At the HISS level, Ag12Al5Sn in P-62m shows a calculated energy band gap of 0.00 eV.
According to PBEsol+DMFT, NbSTe in F-43m, cubic (at the lattice parameters of PtSTe) has a calculated energy band gap of 0.00 eV.
According to r²SCAN+rVV10, C6H10INO2 in P-1, triclinic has a hole effective mass (harmonic mean over directions) of 3.051 m0.
At the HSE06+BSE level, PbMn2F6 in P-31m shows an exciton binding energy (lowest direct state) of 1.334 eV and a n_BSE(589 nm) of 1.657.
According to DFT-PBEsol, LaYTa2O8 in C2 (+2% biaxial strain in the (001) plane, other dimensions held) has an electron band mass of 1.24 m0.
At the vdW-DF2 level, LiSr2AuO4 in P4/mmm, tetragonal shows a heat of formation of -2.23 eV per atom.
At the DFT (r2SCAN) level, ordered Hf0.25Zr0.25Ti1.5Mn in I4/mmm, tetragonal (at a pressure of 15 GPa) (remark: doubtful: the average over energy may be far from the value at the Fermi level itself, and can even change the other way) shows a DOS within ~0.4 eV of EF of 1.034 states/eV per atom.
According to DFT-PBEsol, NbCo2Pt in P4/mmm, tetragonal (at the lattice parameters of VCo2Pt) has a magnetic moment per atom of 0.15 μB/atom.
At the LAK level, Na2ScTiO4 in P2/m, monoclinic shows a magnetic moment per atom of 0.12 μB/atom.
At the DFT (r2SCAN) level, Sc5PdAl4 in P4/mmm, tetragonal shows a bulk elastic modulus of 88 GPa.
According to evGW0@PBEsol, Cs3K2AgSb2 in R-3m, rhombohedral (ε_biax = -2.4% in the (10-10) plane) has a calculated energy band gap of 1.98 eV.
According to DFT (r2SCAN), a sheet of GeSSe has an average nearest-neighbor distance of 2.470 Å, a distance between the outermost atomic planes of 2.866 Å, a unit cell dimension a of 3.513 Å and a ⟨dNN⟩ (Ge site, 6-fold coordination) of 2.484 Å.
At the PET-OMat-S (machine-learned potential) level, AuPbSb in F-43m shows a heat of formation of -0.08 eV per atom.
According to DFT-PBEsol, Sr3Cr2O8 in R-3m, rhombohedral (+1.5% [0001] uniaxial strain) has a volume per atom of 13.6 Å^3/atom. Experiment gives unstrained Sr3Cr2O8 (R-3m) a volume of 13.89 Å³/atom (diffraction).
At the Stillinger-Weber (force field) level, Zn3STe2 in Imm2, orthorhombic shows a lowest ω_opt(Γ) (< 0 if imaginary) of 80.90 cm⁻¹.
According to hybrid DFT (HSE06), U2Hf in P6/mmm, hexagonal (remark: without LO-TO splitting) has a highest Γ-point phonon frequency of 151 cm⁻¹.
According to hybrid DFT (HSE06), MgNi2Si2 in Cmcm, orthorhombic has a DOS within ~0.4 eV of EF of 0.223 states/eV per atom.
According to SevenNet-0 (machine-learned potential), 9R-BaRuO3 in R-3m, rhombohedral (ε_biax = -1% in the (0001) plane) has an energy relative to the unstrained structure of 1.565 meV per atom and an average in-plane stress (tensile positive) of -1.774 GPa.
According to rev-vdW-DF2, Ti2SiN in R-3m has a DOS within ~0.2 eV of EF of 0.667 states/eV per atom and an average Fermi velocity of 4.079 10⁵ m/s.
According to DFT (r2SCAN), Ba2Zn2GeSn in P-6m2 (+1.5% uniaxial strain along [0001]) (remark: doubtful) has an energy relative to the unstrained structure of 0.849 meV per atom.
At the MACE-MPA-0 (machine-learned potential) level, ZrV2C in Cmcm, orthorhombic shows a heat of formation of -0.29 eV per atom.
At the HSE06+D3(BJ) level, C5H6N2O4 in P-1, triclinic (at a pressure of 6 GPa) shows a calculated energy band gap of 4.41 eV.
At the optB88-vdW level, Au9Li in Pmmm shows a DOS within ~0.2 eV of EF of 0.276 states/eV per atom.
At the rSCAN level, ordered Hf0.75Ti0.25O2 in R-3m, rhombohedral shows an electron band mass of 2.76 m0.